Calculated properties

Ga3ScO6 (space group R32, No. 155) by revPBE -> calculated bandgap 3.3 eV
cubic SrTiO3 (space group Pm-3m, No. 221), ε_[001] = +1%, uniaxial by GW (G0W0@PBE) -> calculated bandgap 3.1 eV; vs experiment: unstrained SrTiO3 (Pm-3m): band gap 3.2 eV (298 K)
OsNBr (space group P-6m2) by HSE06 hybrid DFT -> calculated bandgap 0.0 eV
K3Cd2Cl7 (space group I4/mmm, No. 139), at the lattice parameters of K3Mn2Cl7 by HSE06 hybrid DFT -> calculated bandgap 3.9 eV
HfNbAlC (space group P-3m1, No. 164), ε_[0001] = +1.5%, uniaxial by DFT (PBE) -> calculated bandgap 0.0 eV
CoV2Se4 (space group C2/m, No. 12), ε_[100] = +1%, uniaxial by DFT-LDA -> calculated bandgap 0.0 eV
FeCoB2 (space group P2_1/m, No. 11), ε_[001] = +3%, uniaxial by revPBE -> calculated bandgap 0.0 eV
InScZnO4 (space group R3m, No. 160) by DFT (PBEsol) -> calculated bandgap 2.0 eV
ScAlN2 (space group R-3m, No. 166) by HSE06 hybrid DFT -> calculated bandgap 1.9 eV
Ga3PAs2 (space group P3m1, No. 156) by HSE06@PBE -> calculated bandgap 1.3 eV
Ba2BiTaO6 (space group C2/m, No. 12) by DFT-LDA -> calculated bandgap 2.3 eV; vs experiment: Ba2BiTaO6 (R-3): band gap 3.2 eV (film, 40 nm, optical absorption)
CdSnO2 (space group P4mm, No. 99), at the lattice parameters of MgSnO2 by PBE+D3(BJ) -> calculated bandgap 0.5 eV